DFT results

## NbW3S8 in Pmm2, -0.5% biaxial strain in the (010) plane
PBE+D3(BJ) results
remark: doubtful
density of electronic states g(E) within roughly 0.4 eV on either side of the Fermi level: 0.232 states/eV per atom

## Hf in Fm-3m
rev-vdW-DF2 results
bulk elastic modulus: 104 GPa
expt.: Hf (hcp, P63/mmc): bulk modulus = 109 GPa

## tetragonal AgLiSe in P4/nmm, #129, -2% isotropic strain within the (001) plane
PBE0 results
theoretical E_gap: 1.63 eV

## α-cristobalite SiO₂
TPSS results
remark: doubtful: it includes the strain energy of another functional's geometry
E_form: -2.89 eV atom⁻¹
expt.: formation enthalpy = -909.5 kJ/mol, or -3.142 eV/atom (α-cristobalite, 298 K)

## trigonal Mo₂SSe₂Te in P3m1, #156, +1.6% isotropic strain within the (0001) plane
PBE+D3(BJ) results
frequency of the lowest Γ-point optical mode (negative values denote imaginary frequencies): 31.48 cm^-1

## monoclinic Ga₈Te₃Se₃S₂ in Cm, #8, under uniaxial strain of +1.5% in the [010] direction
SevenNet-0+D3(BJ) (machine-learned potential) results
strain energy: 0.972 meV per atom
uniaxial stress (tension positive): 0.791 GPa

## tetragonal Ru₁₀CrNb₅B₄ in P4/m, #83
DFT-PBE results
net magnetization: 0.07 μB per atom

## gamma-Sn₃N₄
DFT-PBE results
frequency of the lowest Γ-point optical mode (negative values denote imaginary frequencies): 99.94 cm^-1

## orthorhombic Mo₂WTaSe₈ in Pmm2, #25
GFN1-xTB (tight binding) results
density of electronic states g(E) within roughly 0.4 eV on either side of the Fermi level: 0.295 states/eV per atom
modulus of rigidity (Hill average): 27.51 GPa
E_VRH: 69.88 GPa
Poisson's ratio from the Hill-averaged bulk and shear moduli: 0.270

## Pt3Cd3In2 in Pmm2, -1.5% uniaxial strain along [010], other dimensions held
DFT-PBE results
mean nearest-neighbor separation: 2.851 Å
d_min(Cd–first shell): 2.872 Å
maximum distance from Cd to its first-shell neighbors: 3.166 Å

## HfSnO4 in Cmmm, on the lattice of GeSnO4
DFT-HSE06 results
theoretical E_gap: 5.06 eV

## ZrSnSe4, sheet
DFT-r2SCAN results
density of electronic states g(E) within roughly 0.2 eV on either side of the Fermi level: 0.147 states/eV per atom

## rhombohedral Cr₃MnAg₂O₈ in R3m, #160
DFT-r2SCAN results
largest atomic spin magnetic moment: 4.390 Bohr magnetons

## Ta2O5 in Pmmn
BLYP results
E − E(Cm): -81.75 meV per atom

## tetragonal Cd₃SSe₂ in I4̄m2, #119
revPBE+D3(BJ) results
bulk elastic modulus: 53 GPa

## cubic C in Fd3̄m, #227, -2% isotropic strain within the (001) plane
GFN1-xTB (tight binding) results
strain energy: 17.36 meV per atom
average of the two in-plane principal stresses (tension taken as positive): -25.70 GPa

## TiO2 in Pnma
DFT-PBEsol results
remark: doubtful: it includes the strain energy of another functional's geometry
E − E_anatase: 52.40 meV per atom

## CuCl, isolated sheet
PBEsol+D3 results
theoretical minimum direct band gap: 1.632 eV

## orthorhombic SbVCl₄I₄ in Pmmm, #47
r2SCAN+rVV10 results
density of electronic states g(E) within roughly 0.2 eV on either side of the Fermi level: 0.257 states/eV per atom
spin polarization P close to the Fermi level: 8.29 %
largest atomic spin magnetic moment: 1.178 Bohr magnetons

## trigonal Zn₅MgSe₆ in P3m1, #156, +0.8% isotropic strain within the (101̄0) plane
CHGNet 0.3.0 (machine-learned potential) results
strain energy: 0.520 meV per atom
average of the two in-plane principal stresses (tension taken as positive): 0.427 GPa

## monoclinic In₂Au₃Pd₂Ge₃ in P2/m, #10
DFT-PBEsol results
cell volume per atom: 18.5 Å³ per atom

## trigonal Sn₃Ag₅Ni₄ in P3m1, #156, cell parameters taken from Ni₄Cu₅Sn₃
vdW-DF2 results
density of electronic states g(E) within roughly 0.4 eV on either side of the Fermi level: 0.508 states/eV per atom

## tetragonal PbZnPdRu in P4mm, #99, +1.6% isotropic strain within the (001) plane
PET-MAD-S 1.6 (machine-learned potential) results
cell volume per atom: 16.6 Å³ per atom

## tetragonal AuCu₃Cl₄ in I4/mmm, #139
DFT-PBE results
density: 5.890 g/cm3
mean nearest-neighbor separation: 2.536 Å
unit cell dimension a: 5.177 Å
c-axis lattice parameter: 11.14 Å
average distance from the Cu site to its 6 nearest neighbors: 2.625 Å

## tetragonal Li₂SiWO₆ in P4/m, #83
DFT-r2SCAN results
theoretical minimum direct band gap: 2.608 eV

## C1b CoMnSb
DFT-r2SCAN results
remark: doubtful
density of electronic states g(E) within roughly 0.2 eV on either side of the Fermi level: 0.645 states/eV per atom
Fermi velocity averaged over the Fermi surface: 3.425 10⁵ m/s
spin polarization P close to the Fermi level: 63.54 %
largest atomic spin magnetic moment: 3.754 Bohr magnetons

## tetragonal WSnO₅ in I4mm, #107
GLLB-SC results
theoretical minimum direct band gap: 4.414 eV

## cubic SiSn in F4̄3m, #216
DFT-PBE results
E − E(Cm): 23.52 meV per atom

## tetragonal PtCoSi₂ in P4/mmm, #123
DFT-PBEsol results
cell volume per atom: 12.3 Å³ per atom

## orthorhombic ZrSi₂O₆ in C222, #21, P = 2 GPa
DFT-PBEsol results
unit cell dimension a: 5.157 Å
b: 9.829 Å
c-axis lattice parameter: 5.983 Å
density: 2.666 g/cm3
mean nearest-neighbor separation: 1.653 Å
average distance from the Zr site to its 4 nearest neighbors: 1.940 Å

## cubic CdO in Fm3̄m, #225
PBE+D3 results
remark: doubtful
density of electronic states g(E) within roughly 0.2 eV on either side of the Fermi level: 0.044 states/eV per atom

## diaspore-type HGaO₂
DFT-HSE06 results
theoretical minimum direct band gap: 5.054 eV
expt.: HGaO2 (Pnma): band gap = 4.9 eV (nanostructure, UV-vis absorption)